PBEsol predicts that wurtzite magnesium selenide has an a of 4.220 angstrom, a c-axis lattice parameter of 6.782 angstrom, a density ρ of 3.279 g/cm^3 and an average nearest-neighbor distance ⟨d_NN⟩ of 2.569 angstrom. In the lab, it shows a = 4.145, c = 6.723 Å (hexagonal). In the lab, MgSe (cubic) shows a density of 4.2 g/cm³.
PET-OMat-S (machine-learned potential) gives zinc blende gallium(III) arsenide (F-43m) (-0.5% uniaxial deformation along [110]) a volume of 24 Å³ per atom. Experimentally, unstrained GaAs (F-43m) has a volume of 22.59 Å³/atom (diffraction).
PBEsol predicts that rock salt rubidium chloride has a B_0 of 17 GPa. Experiment gives it a bulk modulus of 15.6 GPa (rocksalt, 293 K).
PBEsol gives AlGaN₂ (P3m1) (biaxially strained by -1.2% in the (0001) plane) an elastic stiffness coefficient c13 of 105.5 GPa, an elastic stiffness coefficient c33 of 409.8 GPa, an elastic stiffness coefficient c44 of 93.81 GPa, a strain-induced change in total energy of 4.721 meV atom⁻¹, an average in-plane normal stress (+ tensile, − compressive) of -5.578 GPa and a Poisson's ratio ν_H in the Hill approximation of 0.273.
PBEsol predicts that CNTaV (P-6m2) has an a of 3.522 angstrom, a c-axis lattice parameter of 4.241 angstrom, a density ρ of 9.401 g/cm^3 and an average nearest-neighbor distance ⟨d_NN⟩ of 2.033 angstrom.
PBE+D3(BJ) gives H₄KNa₃ (Pm-3m) an energy of mixing ΔE_mix (reference states: NaH and KH, both in space group Fm-3m) of 56.02 meV atom⁻¹.
GLLB-SC gives zinc-blende InP (F-43m) (+1% biaxial strain in the (110) plane) a theoretical E_gap of 1.3 eV. In the lab, unstrained InP (F-43m) shows a band gap of 1.35 eV (300 K).
PET-MAD-S 1.6 (machine-learned potential) gives rhombohedral perovskite LAO (at a pressure of 4 GPa) an average lattice thermal conductivity at 300 K of 12.71 W/m·K, a κ_ph(300 K) perpendicular to the c axis of 12.26 W/m·K, a c-axis phonon thermal conductivity κ_ph at T = 300 K of 13.60 W/m·K and a Tr(κ_L)/3 at 300 K with zero isotopic mass variance of 12.72 W/m·K. Experimentally, LaAlO3 (R-3c) at ambient pressure has a thermal conductivity of 0.32 W/(cm K) (single crystal, substrate at superconducting YBCO bolometer operating temperature) and a thermal conductivity of 11.5 W/(m K) (295 K, dc heated bar).